Calculated properties

ScGeNbO6 (Pna21) by DFT-r2SCAN => V/N 12.6 Å³/atom
Rb2GeF6 (rubidium hexafluorogermanate) (Cc) by a fit to the RPA's screening (on r2SCAN's bands) => screening wave vector 1.38 Å⁻¹
MgSn2VO6 (R3), start: HSE06 by DFT (HSE06) => HSE06 band gap before the G0W0 quasiparticle correction 0.99 eV
CoNi3 (P63/mmc) by DFT-PBEsol => V/N 10.4 Å³/atom
NaCdAs (Pnma) by DFT-r2SCAN => magnetization M 0.00 μ_B/atom
Ca11B16 (P4/mmm), non-spin-polarized by DFT-r2SCAN => ρ_calc 1.99 g cm⁻³, cohesive energy Ec 4.75 eV/atom, DOS at EF 0.418 per eV per atom
MgMnTa2Se6 (P21/m) by r2SCAN+rVV10 => E_f -1.00 eV/atom
La3MoAs5 (P21/c) by r2SCAN+rVV10 => E_f -1.23 eV/atom
LiPt2Al (P21), (100)-oriented surface by DFT-r2SCAN => E_vac − EF 4.13 eV
Ga3Se4 (Pnma) by r2SCAN+rVV10 => ρ_calc 4.68 g cm⁻³, formation energy with respect to competing phases 24 meV atom⁻¹, cohesive energy Ec 3.51 eV/atom
Ag2Be2SnS5 (P1) by r2SCAN+rVV10 => calculated band-gap energy 1.37 eV
Y2Ge2N4Se (P-3) by r2SCAN+rVV10 => E_f -1.15 eV/atom
NaAg(NO3)F (P212121), (001)-oriented surface by DFT-r2SCAN => surface energy per unit area 0.21 J/m2
YCoC (P42/mmc) by DFT-PBEsol => E_f -0.35 eV/atom
Mg2PN3 (Cmc21) by AFQMC on cohesion (with the RPA's size correction) => atomisation energy per atom calculated with AFQMC 4.65 eV/atom, fraction of the cohesive energy due to electron correlation 43 %
Cu2VO5 (P-1) by DFT-HSE06 => calculated band-gap energy 2.15 eV
Zn2MnO3 (Cm) by r2SCAN+U => E_f -1.78 eV/atom
β-iron selenide (P4/nmm) by r2SCAN+rVV10 => ρ_calc 5.33 g cm⁻³, cohesive energy Ec 4.20 eV/atom; vs expt.: density = 6.7 g/cm³ (300 K), cohesive energy = 707 kJ/mol (heats of formation)
SrB2O3F2 (P31m), non-spin-polarized by r2SCAN+rVV10 => E_f -3.24 eV/atom
BeSiN2 (beryllium silicon nitride) (R32), (12-32)-oriented surface by DFT-r2SCAN (remark: may be polar) => surface energy per unit area 1.97 J/m2
LiB3O5 (P21) by DFT-r2SCAN => compression modulus 166 GPa
Mn6GaGe (I-4m2) by DFT-PBEsol => ρ_calc 8.24 g cm⁻³, formation energy with respect to competing phases 92 meV atom⁻¹, DOS at EF 0.76 per eV per atom
Ba2Pd3Ge (R-3m) by derived from VASP (r2SCAN-L) and from the RPA on formation and cohesion (on r2SCAN's orbitals) => absolute deviation of the functional's formation energy E_f from the RPA value 0.02 eV/atom
Bi (bismuth) (R-3) by r2SCAN+rVV10 => E_f 0.07 eV/atom
Cu2FeAlTe4 (P-4m2) by r2SCAN+rVV10 => ρ_calc 5.65 g cm⁻³, formation energy with respect to competing phases 46 meV atom⁻¹, cohesive energy Ec 3.57 eV/atom
CrTa18Nb4WS16 (Pm) by r2SCAN+rVV10 (remark: the magnetic order is undecided) => largest local moment 2.20 Bohr magnetons, magnetisation μ0M 0.03 T, abs((N_↑ − N_↓)/(N_↑ + N_↓)) at EF 74 %, energy change from FM to the most stable non-FM ordering 0.0 meV per magnetic atom
BiWO4 (P2/c) by r2SCAN+U => largest local moment 0.40 Bohr magnetons, magnetisation μ0M 0.00 T, energy change from FM to the most stable non-FM ordering -12.5 meV per magnetic atom
Cr2SnBi4 (P-3m1) by r2SCAN+rVV10 => ρ_calc 9.05 g cm⁻³, formation energy with respect to competing phases 61 meV atom⁻¹, cohesive energy Ec 2.96 eV/atom, DOS at EF 0.34 per eV per atom
Co7Ir (Fm-3m) by DFT-r2SCAN => compression modulus 212 GPa
Ba2Ge (Fm-3m), (331)-oriented surface by DFT-r2SCAN => surface energy per unit area 0.44 J/m2
HgTe (mercury telluride) (P-3m1) by r2SCAN+rVV10 => V/N 33.9 Å³/atom; vs expt.: HgTe (F-43m): volume = 34.01 Å³/atom (diffraction)
CaNiIn2O5 (Pnma) by r2SCAN+U => largest local moment 1.70 Bohr magnetons, magnetisation μ0M 0.00 T, energy change from FM to the most stable non-FM ordering -1 meV per magnetic atom